Computed values

At the HISS level, D03 Fe3Ga (space group No. 225) (at 6 GPa) shows a theoretical energy band gap of 0.00 eV.
According to HSE06, rhombohedral LaNi2Sn (space group No. 166) has a theoretical energy band gap of 0.00 eV.
At the HSE06 level, monoclinic Sn2Pb2S2TeSe (space group No. 6) shows a theoretical energy band gap of 1.00 eV.
According to HSE12s, trigonal Zr3S2Se4 (space group No. 164) has a theoretical energy band gap of 0.94 eV.
At the SCAN+rVV10 level, rhombohedral Ge5Si3 (space group No. 160) shows a theoretical energy band gap of 0.71 eV.
According to evGW@r2SCAN, monoclinic InGa2Al2Sb5 (space group No. 8) has a theoretical energy band gap of 1.29 eV.
According to AM05, monoclinic AgHg2InSe3S (space group No. 8) has a theoretical energy band gap of 0.00 eV.
At the HSE06 level, monoclinic potassium tetrabromomercurate (space group No. 12) shows a theoretical energy band gap of 2.90 eV.
At the LDA level, B3 magnesium selenide ((001) biaxial strain, ε = -0.8%) shows a theoretical energy band gap of 2.40 eV. Experiment gives unstrained MgSe (zinc blende, F-43m) a band gap of 4.05 eV (300 K).
At the HSE06 level, triclinic BaAg2GeSSe3 (space group No. 1) shows a theoretical energy band gap of 1.22 eV.
At the r²SCAN level, tetragonal Ta2AgGa5 (space group No. 123) shows a theoretical energy band gap of 0.00 eV.
According to optB88-vdW, CoAs (space group Pnma) has a theoretical energy band gap of 0.00 eV. Experiment gives it a band gap of 0 eV (a metal, no gap).
At the HISS+SOC level, tetragonal CaMg3Au4 (space group No. 123) shows a theoretical energy band gap of 0.00 eV.
At the r²SCAN level, monoclinic Au2AsPO8 (space group No. 5) (under uniaxial strain of +1.2% in the [010] direction) (remark: doubtful: two programs disagree under PBEsol) shows a theoretical energy band gap of 2.30 eV.
At the HSE06+D3(BJ) level, trigonal Sn3SeS5 (space group No. 156) ((0001) biaxial strain, ε = -0.75%) shows a theoretical energy band gap of 1.55 eV.
At the optB88-vdW level, orthorhombic RbAsSe3 (space group No. 71) shows a theoretical energy band gap of 0.00 eV.